Task: estimate the r2SCAN result for PSe6Sr2Y [P-1, triclinic].
Answer: average volume per atom 30.2 Å^3/atom

Task: estimate the r2SCAN result for thio-LISICON Li4GeS4.
Answer: average volume per atom 18.7 Å^3/atom
Experimentally, Li4GeS4 (Pnma) has a volume of 18.59 Å³/atom (diffraction).